In<sub>2</sub>AlN<sub>3</sub> (P3m1, no. 156) was studied in DFT-LDA, where its volume equals 13.3 A^3/atom. When WO3 (P4/ncc) is measured, the volume is 13.74 Å³/atom (diffraction). alpha-tungstia (P4/ncc, no. 130) was studied in GGA-PBE, where its volume equals 14.2 A^3/atom.